Sr3Zr2TiO9 [Cmmm] by PBE0 => theoretical band gap E_g 4.88 eV
Ti3W3C5 [No. 8], under biaxial strain of +2.4% in the (001) plane by DFT-PBEsol => theoretical band gap E_g 0.00 eV
PtNi5 [No. 164] by revPBE => theoretical band gap E_g 0.00 eV
Ti2HfCN2 [No. 107], under biaxial strain of +2.4% in the (001) plane by revPBE => theoretical band gap E_g 0.00 eV
Rb2SiF6 (rubidium fluosilicate) [No. 225], uniaxial strain ∥ [111]: +1%, transverse dimensions constant by HSE06@PBE => theoretical band gap E_g 9.52 eV
ScIn3Al2N6 [No. 156], +4.5% axial strain in the [0001] direction by DFT (LDA) => theoretical band gap E_g 0.53 eV
InGaO3 [No. 155] by optB88-vdW => theoretical band gap E_g 1.35 eV; vs observed: InGaO3 (β-Ga2O3 type, C2/m): band gap 3.3 eV (approximate)
InBP2 [No. 115], under biaxial strain of +1.5% in the (001) plane by DFT-r2SCAN (remark: doubtful: the gap is so narrow that the bands may be crossed or inverted) => theoretical band gap E_g 0.04 eV
cubic perovskite AgMgF3 [No. 221] by HSE06@PBE => theoretical band gap E_g 4.09 eV
Ag3Zn [No. 166] by DFT-PBEsol => theoretical band gap E_g 0.00 eV
Sb2Te3 (antimony tritelluride) [No. 166], under biaxial strain of -0.5% in the (0001) plane by PBE+D3(BJ) => theoretical band gap E_g 0.00 eV; vs observed: unstrained Sb2Te3 (R-3m): band gap 0.3 eV (300 K)
Sr2ZrRuO6 [No. 12], -1.6% axial strain in the [001] direction by WC => theoretical band gap E_g 0.00 eV
Rb2SnF6 [P-3], +1.8% shear strain between [0001] and [1-100] by HSE06@PBE => theoretical band gap E_g 7.47 eV
Sr2MgWO6 [I4/m], -3% biaxial strain in the (001) plane, other dimensions held by revPBE+SOC => theoretical band gap E_g 3.16 eV; vs observed: unstrained Sr2MgWO6 (I4/m): optical gap 3.6 eV (at room temperature, from the onset of optical absorption)
MgZnO2 [R-3m], +2% uniaxial strain along [0001], other dimensions held by HSEsol => theoretical band gap E_g 3.83 eV; vs observed: MgZnO2 (alloy, P63mc): band gap 4.5 eV (film)
Ga6TeSe2S3, isolated sheet, uniaxial strain of -0.8% parallel to the shortest primitive vector by DFT-PBEsol => theoretical band gap E_g 1.83 eV
BaFe2HfO6 [No. 155] by DFT-r2SCAN => theoretical band gap E_g 0.23 eV
Pb2SSe [R-3m], started as Cm by DFT-PBEsol => theoretical band gap E_g 0.31 eV; vs observed: PbS0.5Se0.5 (alloy, Fm-3m): band gap 0.33 eV (300 K)
ZrTi3Si3Ge [No. 6], under biaxial strain of +1.5% in the (010) plane by PW91 => theoretical band gap E_g 0.00 eV
Sr2Zr2OSe5 [No. 38], pressure: 3 GPa by DFT-r2SCAN => theoretical band gap E_g 0.21 eV
LaCuOS [P4/nmm] by DFT-PBEsol => theoretical band gap E_g 1.57 eV; vs observed: band gap 3.1 eV (ZrCuSiAs type, direct)
vacancy-ordered double perovskite cesium hexachlorotellurate by DFT-r2SCAN => theoretical band gap E_g 2.84 eV; vs observed: optical gap 3.15 eV (powder, 300 K, UV-vis absorption)
Pb2Zn3P2O2 [No. 139], uniaxial strain ∥ [100]: -3.6%, transverse dimensions constant by PBE+D3(BJ) => theoretical band gap E_g 0.00 eV
CuAuZn2Ge2 [No. 160], -3% axial strain in the [0001] direction by optB88-vdW => theoretical band gap E_g 0.00 eV